| compound | space group | system | expt. | theory | remark | highest Γ-point phonon frequency [cm⁻¹] |
|---|---|---|---|---|---|---|
| Ru₂AlSi | Fm3̄m, no. 225 | -0.5% uniaxial deformation along [110] | - | DFT-r2SCAN | without LO-TO splitting | 360 |
| BaAlGaSe₄ | Ama2, no. 40 | - | - | DFT-PBEsol | without LO-TO splitting | 384 |
| NiCoO₂ | R3̄m, no. 166 | under biaxial strain of +2.4% in the (0001) plane | - | DFT-r2SCAN | without LO-TO splitting | 746 |
| LaPt₂Al₂ | P4/mmm, no. 123 | - | - | MACE-MPA-0 (machine-learned potential) | without LO-TO splitting | 342 |
| Ni₂B | I4/mcm, no. 140 | at 4.5 GPa | - | DFT-HSE06 | without LO-TO splitting | 476 |
| rhombohedral Bi2Te3 | R-3m | -2.4% uniaxial strain along [1-100] | unstrained Bi2Te3 (R-3m): highest zone-centre phonon 134 cm⁻¹ (single crystal, 298 K, A1g Raman mode, bulk, Raman spectroscopy) | r²SCAN+D3(BJ) | without LO-TO splitting | 149 |
| GaAl₂N₃ | P6₃mc, no. 186 | at 8 GPa | - | DFT-r2SCAN | without LO-TO splitting | 900 |
| Sc₃As₂S | P3̄m1, no. 164 | under biaxial strain of +2.4% in the (0001) plane | - | DFT-r2SCAN | without LO-TO splitting | 278 |
| Hf₃Sb | Pm3̄m, no. 221 | - | - | PET-OMat-S (machine-learned potential) | without LO-TO splitting | 147 |
| Ga₂AlB₂As₅ | R3m, no. 160 | - | - | DFT-r2SCAN | without LO-TO splitting | 660 |
| ZrMo₂Se₈ | P3̄m1, no. 164 | - | - | PET-OMAD-S+D3(BJ) (machine-learned potential) | doubtful: it relaxed to a cell whose proportions differ from the given one's by over 8%; without LO-TO splitting | 366 |
| Co₄Al₃Ge | P4/mmm, no. 123 | under biaxial strain of -2% in the (001) plane | - | DFT-r2SCAN | without LO-TO splitting | 374 |
| LaAuZnP₂ | P3m1, no. 156 | - | - | DFT-r2SCAN | without LO-TO splitting | 279 |
| Na₂AcYS₄ | P2/m, no. 10 | - | - | DFT-PBEsol | without LO-TO splitting | 269 |
| Ag₂CdSe₄ | I4₁/a, no. 88 | at 6 GPa | - | DFT-PBEsol | without LO-TO splitting | 236 |
| LaAu₂Sn₂ | I4/mmm, no. 139 | - | - | DFT-PBEsol | without LO-TO splitting | 202 |
| TaW₂S₄ | C2/m, no. 12 | - | - | DFT-r2SCAN | without LO-TO splitting | 402 |
| CoSiN₂ | P6₃/mmc, no. 194 | using the CoCN₂ cell parameters | - | DFT-HSE06 | without LO-TO splitting | 1441 |
| YAgO₂ | P6₃/mmc, no. 194 | at 8 GPa | - | DFT-r2SCAN | without LO-TO splitting | 702 |
| cubic BaZrO3 | Pm-3m | - | highest zone-centre phonon 516 cm⁻¹ (cubic perovskite, single crystal, infrared reflectivity with Kramers-Kronig analysis) | DFT-r2SCAN | without LO-TO splitting | 495 |
| YOF | F4̄3m, no. 216 | using the LaOF cell parameters | - | PET-OMat-S (machine-learned potential) | without LO-TO splitting | 304 |
| Ni₂CuIn | P4/mmm, no. 123 | - | - | DFT-r2SCAN | without LO-TO splitting | 247 |
| KHBr2 | R-3m | - | - | WC | without LO-TO splitting | 978 |
| Li2CaThTe4 | P2/m | - | - | DFT-HSE06 | without LO-TO splitting | 233 |